Computed values

Nb2 Ta5 [I4/mmm, No. 139] by PBEsol => cell volume per atom 17.6 Å^3/atom
Na2 S2 Sr1 [P-3m1, No. 164] by MS0 => cell volume per atom 24.5 Å^3/atom
Sr4In2P [I41/amd] by PBEsol => formation energy per atom -0.51 eV per atom
Cs2 La2 Se3 Te1 [P3m1, No. 156], +3% equibiaxial strain in (11-20) by SevenNet-0+D3(BJ) (machine-learned potential) => total energy per atom referenced to zero strain 9.801 meV/atom, ⟨σ∥⟩ (tension positive) 1.405 GPa
Co4PdCu [P-6] by r²SCAN (remark: without LO-TO splitting) => maximum zone-center phonon frequency (no LO-TO splitting) 275 cm^-1
Ni1 Sb2 U1 [P4/nmm, No. 129] by MS0 (remark: not the ground state) => average DOS within approximately ±0.2 eV of the Fermi level 0.929 states/eV per atom, spin polarization around the Fermi energy 51.07 %, largest local spin magnetic moment μ_spin 1.968 Bohr magnetons
Cl1 F1 H4 Rb6 [C2/m, No. 12] by HSE06 => electron effective mass m* 0.51 m₀
Ag2 Cu7 [P-31m, No. 162], strained +3% in shear between [0001] and [1-100] by r²SCAN => total energy per atom referenced to zero strain 1.727 meV/atom, shearing stress 1.409 GPa
TaW7 [Immm] by N12 => average DOS within approximately ±0.2 eV of the Fermi level 0.377 states/eV per atom
C2 Si1 Ti3 [P63/mmc, No. 194] by HSE06 => theoretical band gap 0.00 eV; vs experimental value: band gap = 0 eV (a metal, no gap)
Mo1 S6 W1 [P3m1, No. 156] by PBEsol => cell volume per atom 25.8 Å^3/atom
RhSb2 [P21/c] by r²SCAN => unit-cell parameter a 6.656 angstrom, b 6.604 angstrom, lattice constant c 6.735 angstrom, crystal density 8.659 g/cm³, mean NN distance 2.627 angstrom, conventional-cell β 116.2 degrees; vs experimental value: a = 6.616, b = 6.56, c = 6.686 Å (powder, on the paper's own axes), density = 8.867 g/cm³ (arsenopyrite, 298 K)
PdPtNi6 [P-6m2], no spin by LDA => average DOS within approximately ±0.2 eV of the Fermi level 3.010 states/eV per atom
W2CoPt9 [P4/mmm] by LDA (VWN) => average DOS within approximately ±0.4 eV of the Fermi level 1.144 states/eV per atom, spin polarization around the Fermi energy -32.99 %, largest local spin magnetic moment μ_spin 1.817 Bohr magnetons
B1 Ga1 In2 N1 P3 [P1, No. 1], -1% equibiaxial strain in (010) by HSE06 => theoretical band gap 0.76 eV
O9 Sr3 Ta2 Ti1 [P-3m1, No. 164], -2.4% axial strain in the [11-20] direction by PBEsol => cell volume per atom 12.5 Å^3/atom
B2 yttrium antimonide by rMS-RPBEl => average DOS within approximately ±0.2 eV of the Fermi level 0.797 states/eV per atom
Co5 Cu2 Ru1 [P-6m2, No. 187], strained +3.38% in shear between [11-20] and [0001] by PBEsol => total magnetic moment per atom 0.98 μ_B/atom
Ba2AsBr [R-3m] by r²SCAN => cell volume per atom 38.9 Å^3/atom
NbCo [R-3m] by MACE-MPA-0 (machine-learned potential) (remark: doubtful: it relaxed to a cell whose proportions differ from the given one's by over 8%) => formation energy per atom 0.21 eV per atom
Fr3Cs2AgSbP [R3m] by r²SCAN => crystal density 5.647 g/cm³, mean NN distance 3.312 angstrom, unit-cell parameter a 6.426 angstrom, lattice constant c 29.49 angstrom, mean radius of the first coordination shell around the cesium site 4.192 angstrom
Fe2 Mn1 Ni1 [P4/mmm, No. 123], -0.8% equibiaxial strain in (001) by r²SCAN => average DOS within approximately ±0.2 eV of the Fermi level 0.623 states/eV per atom, average electron speed at the Fermi level 3.547 10⁵ m/s, spin polarization around the Fermi energy -51.66 %, largest local spin magnetic moment μ_spin 3.492 Bohr magnetons
Co2 Hf8 Mn1 Ni1 [C222, No. 21] by PBE => total magnetic moment per atom 0.00 μ_B/atom
S7 Sn3 Te1 Zr1 [P3m1, No. 156], -1.6% axial strain in the [1-100] direction by LDA => average DOS within approximately ±0.4 eV of the Fermi level 0.170 states/eV per atom
Heusler VNi2Al by LDA (VWN) => average DOS within approximately ±0.2 eV of the Fermi level 0.978 states/eV per atom, average electron speed at the Fermi level 2.291 10⁵ m/s
Hg1 Pb1 Se4 Sn2 [Imma, No. 74], 62% unlike-species pairs, Imma ordering by PET-OMat-S (machine-learned potential) => isotropic shear modulus μ (Hill approximation) 14.93 GPa, isotropic Young's modulus in the Voigt–Reuss–Hill (VRH) scheme 40.60 GPa, max. Γ phonon freq. (computed cell) 158.1 cm^-1, total energy with respect to the P2/m-ordered phase 2.383 meV/atom, Poisson's ratio νH in the Hill approximation 0.359, polycrystalline P-wave velocity 3.071 km s⁻¹
wurtzite AlN [P63mc] by TM => electron effective mass m* 0.30 m₀
orthorhombic cesium lead bromide [Pnma, No. 62], -2.4% axial strain in the [010] direction by PBEsol => energy at which optical absorption first reaches 10 per micrometre 3.674 eV, optical reflectance for 589 nm light 15.72 %, real refractive index (589 nm) 2.314, extinction coefficient at 589 nm 0.000, real refractive index (193 nm) 1.134, extinction coefficient at 193 nm 0.896
Be2 Hg5 Te7 [R-3m, No. 166] by r²SCAN => crystal density 8.755 g/cm³, mean NN distance 2.901 angstrom, unit-cell parameter a 4.139 angstrom, lattice constant c 73.42 angstrom, Be-site bond length averaged over the 6 nearest neighbours 2.785 angstrom
wurtzite aluminum phosphide [P63mc, No. 186], -1.5% equibiaxial strain in (0001) by LDA => cell volume per atom 19.7 Å^3/atom
Ga1 Ni1 Ta1 [P-62m, No. 189] by WC => theoretical band gap 0.00 eV
As3 In4 N1 [P3m1, No. 156], +1% axial strain in the [0001] direction by GFN1-xTB (tight binding) => cell volume per atom 24.8 Å^3/atom